Computed values

Formula  Space group  Functional  Remark  Result  expt.
Al3Ga2Ba3  P63/mmc, No. 194  r²SCAN  -  frequency of the highest phonon mode 272 cm⁻¹; average phonon frequency ⟨ω⟩ 133 cm⁻¹; Debye temperature from the mean phonon frequency 255 K; largest frequency gap in the phonon band structure 47 cm⁻¹; vibrational zero-point energy 24.8 meV atom⁻¹; isochoric specific heat capacity (298 K) 0.302 kJ/(kg K)  -
V2O2F3  P-1, No. 2  r²SCAN+U  -  frequency of the highest phonon mode 755 cm⁻¹; highest longitudinal-optic mode frequency at the Brillouin zone centre 723 cm⁻¹; average phonon frequency ⟨ω⟩ 349 cm⁻¹; Debye temperature from the mean phonon frequency 670 K; largest frequency gap in the phonon band structure 0 cm⁻¹; vibrational zero-point energy 65.0 meV atom⁻¹  -
Bi2Ca  Cmcm, No. 63  r²SCAN+rVV10  -  frequency of the highest phonon mode 173 cm⁻¹; average phonon frequency ⟨ω⟩ 90 cm⁻¹; Debye temperature from the mean phonon frequency 172 K; largest frequency gap in the phonon band structure 20 cm⁻¹; vibrational zero-point energy 16.7 meV atom⁻¹; isochoric specific heat capacity (298 K) 0.160 kJ/(kg K)  Debye temperature = 157 K (orthorhombic ZrSi2 type, single crystal, calorimetric, low-temperature specific heat in 500 Oe)
Zr2CuS4  Fd-3m, No. 227  r²SCAN  -  frequency of the highest phonon mode 382 cm⁻¹; average phonon frequency ⟨ω⟩ 210 cm⁻¹; Debye temperature from the mean phonon frequency 404 K; largest frequency gap in the phonon band structure 47 cm⁻¹; vibrational zero-point energy 39.1 meV atom⁻¹; isochoric specific heat capacity (298 K) 0.423 kJ/(kg K)  -
ZrCuBiS4  Imma, No. 74  r²SCAN  -  frequency of the highest phonon mode 339 cm⁻¹; average phonon frequency ⟨ω⟩ 180 cm⁻¹; Debye temperature from the mean phonon frequency 344 K; largest frequency gap in the phonon band structure 0 cm⁻¹; vibrational zero-point energy 33.4 meV atom⁻¹; isochoric specific heat capacity (298 K) 0.329 kJ/(kg K)  -
Ba3GeS5  I4/mcm  r²SCAN+rVV10  -  frequency of the highest phonon mode 447 cm⁻¹; highest longitudinal-optic mode frequency at the Brillouin zone centre 447 cm⁻¹; average phonon frequency ⟨ω⟩ 165 cm⁻¹; Debye temperature from the mean phonon frequency 317 K; largest frequency gap in the phonon band structure 161 cm⁻¹; vibrational zero-point energy 30.7 meV atom⁻¹  -
nickel orthoarsenate  P-1, No. 2  r²SCAN+U  -  frequency of the highest phonon mode 887 cm⁻¹; highest longitudinal-optic mode frequency at the Brillouin zone centre 881 cm⁻¹; average phonon frequency ⟨ω⟩ 394 cm⁻¹; Debye temperature from the mean phonon frequency 756 K; largest frequency gap in the phonon band structure 53 cm⁻¹; vibrational zero-point energy 73.3 meV atom⁻¹  -
Al2Ca3Ge3O12  Ia-3d, No. 230  r²SCAN  -  frequency of the highest phonon mode 845 cm⁻¹; average phonon frequency ⟨ω⟩ 413 cm⁻¹; Debye temperature from the mean phonon frequency 792 K; largest frequency gap in the phonon band structure 80 cm⁻¹; vibrational zero-point energy 76.8 meV atom⁻¹; isochoric specific heat capacity (298 K) 0.611 kJ/(kg K)  -
Mn2VO6  P42/mnm  r²SCAN+U  may be too low, without LO-TO splitting  frequency of the highest phonon mode 757 cm⁻¹  -
Cu2MnInS4  I-42m  r²SCAN  -  frequency of the highest phonon mode 343 cm⁻¹; average phonon frequency ⟨ω⟩ 197 cm⁻¹; Debye temperature from the mean phonon frequency 378 K; largest frequency gap in the phonon band structure 73 cm⁻¹; vibrational zero-point energy 36.6 meV atom⁻¹; isochoric specific heat capacity (298 K) 0.429 kJ/(kg K)  -
AuCu2F8  P-1, No. 2  r²SCAN+rVV10  may be too low, without LO-TO splitting  frequency of the highest phonon mode 561 cm⁻¹  -
PTeSe3  P21/c, No. 14  r²SCAN+rVV10  -  frequency of the highest phonon mode 495 cm⁻¹; average phonon frequency ⟨ω⟩ 165 cm⁻¹; Debye temperature from the mean phonon frequency 317 K; largest frequency gap in the phonon band structure 123 cm⁻¹; vibrational zero-point energy 30.8 meV atom⁻¹; isochoric specific heat capacity (298 K) 0.291 kJ/(kg K)  -